Calculated properties

Q: What does PET-OMAD-S (machine-learned potential) give for Ga3Sc4Si5 (Cm)?
A: The E_f is -0.53 eV per atom.

Q: What does PBEsol give for Zr2Rh (I4/mcm)?
A: The E_f is -0.57 eV per atom.

Task: estimate the HSE06 result for ZnMg5O6 (P-3m1) (remark: doubtful: it includes the strain energy of another functional's geometry).
Answer: E_f -2.57 eV per atom

Task: estimate the HSE06 result for Ga3AlNbZr (R3m).
Answer: E_f -0.43 eV per atom

Task: estimate the PBEsol result for VNbWC3 (I4mm).
Answer: E_f -0.32 eV per atom

Task: estimate the PBEsol+SOC result for MgZnS2 (P4/mmm).
Answer: E_f -1.01 eV per atom

Q: What does optB88-vdW give for ScSrBa2 (P4mm)?
A: The E_f is 0.20 eV per atom.

Task: estimate the mBEEF result for Mg2HgSTe2 (Imm2).
Answer: E_f -0.83 eV per atom

Q: What does RPA@r2SCAN give for BP (P-6m2)?
A: The E_f is 0.96 eV per atom.
Experimentally, BP (F-43m) has a formation enthalpy of -115.5 kJ/mol (298 K, fluorine combustion calorimetry).

Task: estimate the PET-MAD-S 1.6 (machine-learned potential) result for YSF (P-6m2).
Answer: E_f -3.33 eV per atom

Task: estimate the AM05 result for AlGeS2 (R-3m).
Answer: E_f -0.51 eV per atom

Task: estimate the r2SCAN result for CoCa2O3 (P-3m1) (remark: doubtful: the run may have ended in a false, metastable or unconverged electronic or spin state).
Answer: E_f -2.40 eV per atom

Task: estimate the AM05 result for Zn4S2SeTe (P4mm).
Answer: E_f -0.31 eV per atom

Q: What does HSE06 give for Ba2KPO (P4/mmm)?
A: The E_f is -1.43 eV per atom.

Task: estimate the LAK result for Al4NiPdY2 (Amm2) (remark: doubtful: it includes the strain energy of another functional's geometry).
Answer: E_f -0.70 eV per atom

Q: What does r2SCAN+SOC give for RbLi2F3 (Immm)?
A: The E_f is -3.06 eV per atom.

Task: estimate the r2SCAN+SOC result for ZnFr2Te2 (Ibam).
Answer: E_f -1.03 eV per atom

Task: estimate the r2SCAN-L result for AlNb2N (P6_3/mmc).
Answer: E_f -0.81 eV per atom

Q: What does HSE06 give for SnSrH6 (Fm-3m)?
A: The E_f is 0.07 eV per atom.

Task: estimate the r2SCAN+rVV10 result for WNbSSe3 (P3m1) (remark: doubtful: it includes the strain energy of another functional's geometry).
Answer: E_f -0.87 eV per atom

Q: What does r2SCAN give for ZnMg3Se4 (Amm2)?
A: The E_f is -1.30 eV per atom.

Q: What does rVV10 give for Ir4YCa (F-43m)?
A: The E_f is -0.69 eV per atom.

Task: estimate the r2SCAN result for SrTe3 (P4/mbm) (remark: doubtful: the cell's symmetry or starting geometry may have kept it from a lower structure).
Answer: E_f -0.92 eV per atom

Task: estimate the PET-MAD-S 1.6 (machine-learned potential) result for AlHgZnKS4 (C2).
Answer: E_f -1.01 eV per atom

Q: What does r2SCAN+rVV10 give for TiCaO3 (R-3)?
A: The E_f is -3.46 eV per atom.
When TiCaO3 (Pnma) is measured, the formation enthalpy is -1660.6 kJ/mol (298 K).

Q: What does PBEsol give for GeSnSe2 (P4/mmm)?
A: The E_f is -0.31 eV per atom.

Task: estimate the PBEsol result for Mo2VS5Se (P3m1) (remark: doubtful: it includes the strain energy of another functional's geometry).
Answer: E_f -0.98 eV per atom

Q: What does MS2 give for GaCuCl4 (I-4) (remark: doubtful: it includes the strain energy of another functional's geometry)?
A: The E_f is -0.92 eV per atom.

Q: What does MACE-MPA-0 (machine-learned potential) give for TiNbSi2 (Immm)?
A: The E_f is -0.45 eV per atom.

Task: estimate the PBEsol result for PtCsFrH2 (Cmcm).
Answer: E_f -0.27 eV per atom

Task: estimate the PBEsol result for AgCoNb (P6_3/mmc).
Answer: E_f 0.28 eV per atom

Q: What does r2SCAN give for Sr2MgAu (R3m)?
A: The E_f is -0.42 eV per atom.